1. Fe$_{5}$Co$_{3}$Ni$_{2}$ (No. 65): SevenNet-l3i5 (machine-learned potential) (remark: without LO-TO splitting) highest Γ-point phonon frequency 269 1/cm
2. tantalum arsenide (TaAs) (No. 109), +1% biaxial strain in the (001) plane: MACE-MPA-0 (machine-learned potential) (remark: without LO-TO splitting) highest Γ-point phonon frequency 249 1/cm; vs observed: unstrained TaAs (non-centrosymmetric body-centred tetragonal, I41md): highest zone-centre phonon = 260.9 cm⁻¹ (single crystal, 300 K, polarized Raman scattering)
3. Ga2AlP3 (I-4m2), -1.5% biaxial strain in the (001) plane: GFN1-xTB (tight binding) (remark: without LO-TO splitting) highest Γ-point phonon frequency 396 1/cm
4. Re$_{2}$AlB$_{2}$ (No. 65): PET-OMat-S (machine-learned potential) (remark: without LO-TO splitting) highest Γ-point phonon frequency 739 1/cm
5. rock-salt ScN (Fm-3m): DFT-PBEsol (remark: without LO-TO splitting) highest Γ-point phonon frequency 305 1/cm; vs observed: ScN (Fm-3m): highest zone-centre phonon = 340.7 cm⁻¹ (film, spectroscopic ellipsometry)
6. TaNbCSi (No. 160): PET-OMAD-S (machine-learned potential) (remark: without LO-TO splitting) highest Γ-point phonon frequency 665 1/cm
7. wurtzite GaP (P63mc), -0.75% biaxial strain in the (0001) plane: DFT (r2SCAN) (remark: without LO-TO splitting) highest Γ-point phonon frequency 378 1/cm; vs observed: unstrained GaP (F-43m): highest zone-centre phonon = 364.8 cm⁻¹ (far-infrared ellipsometry)
8. La$_{2}$ScTi (No. 25): PET-OMat-S (machine-learned potential) (remark: without LO-TO splitting) highest Γ-point phonon frequency 149 1/cm
9. ordered Hf$_{0.25}$Zr$_{0.75}$Si$_{2}$ (No. 38): PET-OMAD-S (machine-learned potential) (remark: without LO-TO splitting) highest Γ-point phonon frequency 438 1/cm
10. Ni9Ga3C (P4/mmm): PET-OMat-S (machine-learned potential) (remark: without LO-TO splitting) highest Γ-point phonon frequency 676 1/cm
11. ordered AlP$_{0.2}$As$_{0.8}$ (No. 160), -0.5% biaxial strain in the (0001) plane: DFT-PBEsol (remark: without LO-TO splitting) highest Γ-point phonon frequency 436 1/cm
12. wurtzite tin carbide: DFT-PBE (remark: without LO-TO splitting) highest Γ-point phonon frequency 614 1/cm
13. TeCrO6 (Pm): PET-OMAD-S+D3(BJ) (machine-learned potential) (remark: without LO-TO splitting) highest Γ-point phonon frequency 1053 1/cm
14. fluorite-type cobalt disilicide (No. 225): DFT-PBEsol (remark: without LO-TO splitting) highest Γ-point phonon frequency 343 1/cm
15. In$_{2}$GaAs$_{2}$Sb (No. 164), -0.8% biaxial strain in the (0001) plane: MACE-MPA-0 (machine-learned potential) (remark: without LO-TO splitting) highest Γ-point phonon frequency 127 1/cm
16. InAlO$_{3}$ (No. 155): revPBE+D3(BJ) (remark: without LO-TO splitting) highest Γ-point phonon frequency 679 1/cm
17. α-tin (No. 227), +1.6% uniaxial strain along [001], other dimensions held: GFN1-xTB (tight binding) (remark: without LO-TO splitting) highest Γ-point phonon frequency 212 1/cm; vs observed: Sn (diamond cubic (alpha-Sn), Fd-3m): highest zone-centre phonon = 198 cm⁻¹ (film, 300 K, Raman spectroscopy)
18. HfNbO4 (C2/m): MACE-MPA-0 (machine-learned potential) (remark: without LO-TO splitting) highest Γ-point phonon frequency 617 1/cm
19. ordered HgSe$_{0.4}$Te$_{0.6}$ (No. 160): Stillinger-Weber (force field) (remark: without LO-TO splitting) highest Γ-point phonon frequency 206 1/cm
20. ordered In$_{0.75}$Ga$_{0.25}$P (No. 115), +1.6% biaxial strain in the (001) plane, other dimensions held: DFT-PBE (remark: without LO-TO splitting) highest Γ-point phonon frequency 320 1/cm
21. ZrSn$_{3}$Te$_{8}$ (No. 164): rVV10 (remark: without LO-TO splitting) highest Γ-point phonon frequency 176 1/cm
22. pyrite-type palladium diselenide: DFT-PBE (remark: without LO-TO splitting) highest Γ-point phonon frequency 210 1/cm; vs observed: PdSe2 (orthorhombic puckered pentagonal layered, Pbca): highest zone-centre phonon = 271.5 cm⁻¹ (300 K, Raman)
23. ZrZn (Pm-3m): DFT (r2SCAN) (remark: without LO-TO splitting) highest Γ-point phonon frequency 177 1/cm
24. Ge$_{3}$STe$_{2}$ (No. 164): PET-OMAD-S (machine-learned potential) (remark: without LO-TO splitting) highest Γ-point phonon frequency 189 1/cm